Computed values

formula  space group  method  volume [Å³ per atom]  experiment
NdIr2Si2  I4/mmm, tetragonal  r²SCAN  17.1  -
Mg3MnO5  C2/m, monoclinic  HSE06  9.9  -
Ba2Ru3Ge3  P63/mcm, hexagonal  r²SCAN+rVV10  26.3  -
CsRbAg2PdTe3  Pbcm  r²SCAN+rVV10  32.9  -
Al2WO6  P-31m, trigonal  r²SCAN  9.3  -
Y2Sc2O4(OH)2Se  Amm2, orthorhombic  vdW-DF-cx  13.3  -
Ba3SrC6  Pm, monoclinic  r²SCAN+rVV10  22.2  -
Hf2AuC  Cmcm  r²SCAN  16.0  -
ThTaMoO6  P21/c  r²SCAN+U+rVV10  13.0  -
ZnAl4P2Se4  C222, orthorhombic  r²SCAN  22.8  -
Pt15TcS16  I-4  r²SCAN  17.3  -
HfZr2O6  Pbca, orthorhombic  r²SCAN  11.7  -
Tl4MnRu3O14  R-3m  r²SCAN  11.9  -
KW5ReAsTe7  P1  r²SCAN  25.8  -
Mn2Co2Ni2SnGe  R-3m, rhombohedral  r²SCAN  12.7  -
CoAs2O6  P-31m, trigonal  r²SCAN+U  9.9  -
WMo3  Fm-3m, cubic  r²SCAN  15.7  -
BaAl2ZrO6  C2/c, monoclinic  r²SCAN  13.5  -
LiBaPd  Pnma, orthorhombic  r²SCAN  26.2  -
Nb3IrB4  Pmmm  LDA  10.6  -
Bi2Se3  P321, trigonal  vdW-DF3-opt2  30.2  Bi2Se3 (R-3m): volume 28.38 Å³/atom (diffraction)
Zr3Al  I4/mmm, tetragonal  r²SCAN  21.2  Zr3Al (Pm-3m): volume 21.18 Å³/atom (diffraction)
Ca10V6O25  P-6, hexagonal  r²SCAN  14.3  -
Ca2Sn  P4/n, tetragonal  r²SCAN+rVV10  34.2  -